| compound | space group | system | functional | remark | result | observed |
|---|---|---|---|---|---|---|
| α-VSO5 | P4/n | spins ferromagnetic | r2SCAN+rVV10 | - | largest spin moment on one atom 1.051 μB | - |
| B$_2$FeNb$_2$ | Pmc2$_1$ | - | PBE | - | net moment 0.00 μB per atom | - |
| HLiO$_6$Ta$_2$ | R3 | - | HSE03 | - | theoretical smallest direct gap 4.934 eV | - |
| W2CoNi | Pmmm | +1.5% biaxial strain in the (001) plane | PBE | - | density of states within about 0.2 eV of the Fermi level 0.754 states/eV per atom; mean Fermi velocity 3.643 10⁵ m/s; energy relative to the unstrained cell 9.588 meV/atom; mean in-plane stress, positive in tension 7.855 GPa | - |
| CsLaO$_2$ | P4mm | - | rSCAN | - | theoretical smallest direct gap 1.591 eV | - |
| HfNb$_2$O$_8$V | Cmmm | ε_[001] = +1.6%, uniaxial | optB86b-vdW | - | spin polarisation near the Fermi level 64.26 %; largest spin moment on one atom 1.810 μB | - |
| AuHgPb8 | C222 | +3% biaxial strain in the (010) plane | PBE | - | longest distance from Hg to its first shell of neighbours 3.263 Å; strain normal to the (010) plane -3.099 % | - |
| TiHf2NbO8 | C2/m | - | PBE | - | volume 12.2 Å³ per atom | - |
| HfLuMg$_6$ | P$\bar{6}$m2 | - | r2SCAN+rVV10 | doubtful: it includes the strain energy of another functional's geometry | energy of formation 0.07 eV per atom | - |
| LiYCu4 | F-43m | -1.5% uniaxial strain along [110] | PBEsol | - | volume 14.6 Å³ per atom | - |
| TiSeTe | - | sheet, on the lattice of MoSeTe | PBE | - | density of states within about 0.2 eV of the Fermi level 0.770 states/eV per atom | - |
| FeCoPd2 | Pmmm | - | r²SCAN | - | density of states within about 0.2 eV of the Fermi level 0.669 states/eV per atom; mean Fermi velocity 4.113 10⁵ m/s; spin polarisation near the Fermi level -60.95 %; largest spin moment on one atom 3.218 μB | - |
| fluorite-type O$_2$Ru | - | - | PBE | - | volume 9.5 Å³ per atom | O2Ru (P42/mnm): volume 10.45 Å³/atom (diffraction) |
| GeIrLa | I4$_1$md | ε_[001] = -1.6%, uniaxial | r²SCAN | - | volume 22.7 Å³ per atom | - |
| AlBN$_2$ | P$\bar{6}$m2 | - | r2SCAN+rVV10 | - | volume 12.3 Å³ per atom | - |
| GeO$_6$Si$_2$ | C222 | (100)-plane biaxial strain: +3.6%, cell clamped out of plane | PBEsol | - | mean electron mass 0.52 electron masses | - |
| CN$_3$Ta$_4$ | R$\bar{3}$m | - | PBEsol | - | lattice constant a 3.113 Å; lattice constant c 30.48 Å; density 15.14 g/cm³; mean distance to the nearest neighbour 2.178 Å; shortest distance from N to its first shell of neighbours 2.167 Å; longest distance from N to its first shell of neighbours 2.262 Å | - |
| Fe$_4$STe$_3$ | I4mm | at a pressure of 6 GPa | PBE+D3(BJ) | - | theoretical band gap 0.00 eV | - |
| alpha-quartz O$_2$Si | - | ε_[0001] = -2%, uniaxial | PBEsol | - | volume 12.7 Å³ per atom | unstrained O2Si (P3221): volume 12.55 Å³/atom (diffraction) |
| Er$_2$Mn$_{12}$P$_7$ | P$\bar{6}$ | - | PBE | - | volume 12.7 Å³ per atom | - |
| CdSSeSn | P4/mmm | in the unit cell of PbSnSSe | PBE | - | mean distance to the nearest neighbour 3.012 Å; mean distance from the Cd site to its 6 nearest neighbours 3.023 Å | - |
| Cd$_2$SSe | R$\bar{3}$m | - | PBEsol | - | volume 21.1 Å³ per atom | - |
| Au$_4$Pd | C2/m | (010)-plane biaxial strain: +3% | PBEsol | - | lattice constant a 9.714 Å; lattice constant b 2.791 Å; lattice constant c 7.163 Å; density 17.72 g/cm³; mean distance to the nearest neighbour 2.791 Å; shortest distance from Pd to its first shell of neighbours 2.791 Å | - |
| AsNPbZr | P3m1 | - | r2SCAN+rVV10 | - | density of states within about 0.2 eV of the Fermi level 0.382 states/eV per atom; mean Fermi velocity 7.581 10⁵ m/s | - |
| CaHMgN | C2 | - | r²SCAN | - | energy of formation -0.83 eV per atom | - |
| Ba2TiSnO6 | P4/mmm | -1% biaxial strain in the (110) plane | PBEsol | - | mean electron mass 0.40 electron masses | - |
| cubic Ba$_2$BiO$_6$Sb | - | (001)-plane biaxial strain: -1.2% | PBEsol+D3 | - | energy relative to the unstrained cell 4.427 meV/atom; mean in-plane stress, positive in tension -3.889 GPa | - |
| Ag$_2$InTm | Fm$\bar{3}$m | - | PBEsol | - | density of states within about 0.2 eV of the Fermi level 2.565 states/eV per atom; mean Fermi velocity 1.333 10⁵ m/s; spin polarisation near the Fermi level -82.23 %; largest spin moment on one atom 1.358 μB | - |
| AsGaIn$_3$N$_3$ | P3m1 | (11$\bar{2}$0)-plane biaxial strain: +1% | SevenNet-0 (machine-learned potential) | doubtful: it relaxed to a cell whose proportions differ from the given one's by over 8% | lowest optical phonon at the zone centre (negative if imaginary) 31.44 cm⁻¹ | - |
| S$_3$SeTi$_2$ | P3m1 | - | r²SCAN | - | theoretical band gap 0.00 eV | - |
| Bi$_2$Ga$_3$P | Imm2 | - | PBE | - | density 6.346 g/cm³; mean distance to the nearest neighbour 2.529 Å; lattice constant a 4.311 Å; lattice constant b 13.00 Å; lattice constant c 6.146 Å; mean distance from the Bi site to its 4 nearest neighbours 2.767 Å | - |
| In$_2$N$_4$ScY | Cm | - | PBE | - | theoretical band gap 1.05 eV | - |